Computed values

We ran PET-OMAD-S (machine-learned potential) on geikielite (MgTiO3) (space group R-3) (-2% biaxial strain in the (0001) plane) and found that its E_strain is 10.32 meV per atom and its mean biaxial stress (tension positive) is -8.270 GPa.

We ran PBE0 on GeWO5 (space group Pm) and found that its calculated direct band gap is 3.344 eV.

We ran PBE on InGaNAs (space group Pm) (biaxial ε_∥ = +1%, (001) plane) and found that its density of states N(E) averaged over approximately E_F ± 0.4 eV is 0.112 states/eV per atom, its E_strain is 1.709 meV per atom and its mean biaxial stress (tension positive) is 1.451 GPa.

We ran r2SCAN on Li2MnCoO3 (space group P212121) and found that its magnetic moment per atom is 0.29 μ_B/atom.

When HfSnS4 (space group P-3m1) is calculated with PBE+D3(BJ), the cell volume per atom is 22.1 Å^3/atom.

When L12-ordered Cu3Ag (biaxial ε_∥ = +2%, (001) plane) is calculated with r2SCAN, the mass per unit volume is 9.456 g/cc, the avg. NN distance r_NN is 2.626 Å, the shortest bond length from Cu to its first coordination sphere is 2.626 Å, the largest Cu–ligand distance in the first coordination shell is 2.690 Å and the (001) out-of-plane strain is -2.892 %.

We ran PBEsol on MgHfTi2 (space group Pmm2) (at 8 GPa) and found that its cell volume per atom is 17.5 Å^3/atom.

We ran Stillinger-Weber (force field) on Zn6S3SeTe2 (space group Pmm2) and found that its bulk modulus B is 88 GPa.

We ran PBE on NaCl-type SrTe (+2.4% uniaxial strain parallel to [001]) and found that its static dielectric constant ε_0 is 12.5.

We ran LDA on ScBN2 (space group Cmm2) (remark: doubtful: it includes the strain energy of another functional's geometry) and found that its ΔH_f is -0.85 eV per atom.

When RbN2 (space group I4/mmm) (biaxial ε_∥ = -1.5%, (100) plane) is calculated with r2SCAN, the density of states N(E) averaged over approximately E_F ± 0.2 eV is 0.633 states/eV per atom, the avg. Fermi velocity v_F is 3.436 10⁵ m/s, the E_strain is 1.538 meV per atom and the mean biaxial stress (tension positive) is -0.741 GPa.

We ran PBEsol on RbLaTiNbO6 (space group F-43m) and found that its ΔH_f is -2.93 eV per atom.

When T2-MgAl2C2 (space group P-3m1) (biaxial ε_∥ = -1.6%, (11-20) plane) is calculated with LDA, the cell volume per atom is 10.8 Å^3/atom. When unstrained MgAl2C2 (P-3m1) is measured, the volume is 11.49 Å³/atom (298 K, diffraction).

We ran PET-MAD-S 1.6 (machine-learned potential) on BaSrO2 (space group R-3m) and found that its lowest optical phonon frequency at Γ (imaginary shown as negative) is 78.40 cm-1.

We ran PBEsol on hexagonal CdS (ε = +2.4% along [0001], all other strain components zero) and found that its E_strain is 4.158 meV per atom and its uniaxial stress σ (positive in tension) is 2.233 GPa.

When YTaCu2Si4 (space group P4mm) is calculated with PBE (remark: doubtful: it includes the strain energy of another functional's geometry), the ΔH_f is -0.36 eV per atom.

When Ti3C2 MXene (space group P63/mmc) is calculated with AM05 (remark: doubtful: it includes the strain energy of another functional's geometry), the ΔH_f is -0.73 eV per atom.

When Sn3PtS7Se (space group R3m) (+1% uniaxial strain along [0001]) is calculated with PBE, the direction-averaged hole mass m_h (harmonic mean) is 0.875 mₑ.

We ran PBE on Mn3HgSTe3 (space group P3m1) and found that its calculated bandgap is 0.00 eV.

We ran PBE+D3(BJ) on Hf2ZrVSe8 (space group P-3m1) (biaxial ε_∥ = +1%, (0001) plane) and found that its magnetic moment per atom is 0.09 μ_B/atom.

When InN (space group F-43m) is calculated with GFN1-xTB (tight binding), the shear modulus (VRH average) is 30.68 GPa, the E_VRH is 81.31 GPa, the ΔE relative to the WZ phase is -9.43 meV per atom, the Poisson's ratio (Voigt–Reuss–Hill average) is 0.325, the empirically predicted hardness H_V is 4.632 GPa and the longitudinal sound velocity v_l (polycrystalline) is 4.392 km s⁻¹. When InN (P63mc) is measured, the Vickers hardness is 11.2 GPa.

We ran PET-OMat-S (machine-learned potential) on Ba3Sr3Mn2N6 (space group P-6) and found that its elastic stiffness constant C44 is 26.01 GPa.

We ran PBE on CuH2AsO4 (space group Pna21) (-1% uniaxial strain parallel to [010]) and found that its E_strain is 0.087 meV per atom and its uniaxial stress σ (positive in tension) is -0.224 GPa.

When rhombohedral Al4C3 (space group R-3m) (+1.5% biaxial strain in the (11-20) plane) is calculated with PBEsol (remark: without LO-TO splitting), the highest optical phonon frequency at Γ is 820 cm-1. In the lab, Al4C3 (R-3m) shows a highest zone-centre phonon of 864 cm⁻¹ (the highest of six Raman-active modes, at room temperature, by Raman spectroscopy, on a powder).

When an isolated sheet of TiSnS2Se2 is calculated with PBE, the ΔH_f is -0.72 eV per atom.

We ran PET-OMat-S (machine-learned potential) on Ta3Ga (space group Pm-3n) (remark: without LO-TO splitting) and found that its highest optical phonon frequency at Γ is 212 cm-1.

When LiSi2 (space group P-3m1) is calculated with PBE, the ΔH_f is 0.05 eV per atom.

We ran PBE+SOC on ZrNb5 (space group P2/m) (+1.5% uniaxial strain parallel to [010]) and found that its density of states N(E) averaged over approximately E_F ± 0.2 eV is 1.515 states/eV per atom.

When ScInGa2O6 (space group R3) (biaxial ε_∥ = -1.5%, (0001) plane) is calculated with PBE, the cell volume per atom is 11.1 Å^3/atom.

We ran SevenNet-l3i5 (machine-learned potential) on YScGaN3 (space group P3m1) and found that its elastic stiffness constant C44 is 77.05 GPa.

When WMoO6 (space group P4/mmm) (at 7.5 GPa) is calculated with PBE (remark: doubtful), the density of states N(E) averaged over approximately E_F ± 0.2 eV is 0.063 states/eV per atom.

When TiSiO4 (space group Cmmm) (+1% uniaxial strain along [001]) is calculated with LDA, the E_strain is 1.298 meV per atom and the uniaxial stress σ (positive in tension) is 4.651 GPa.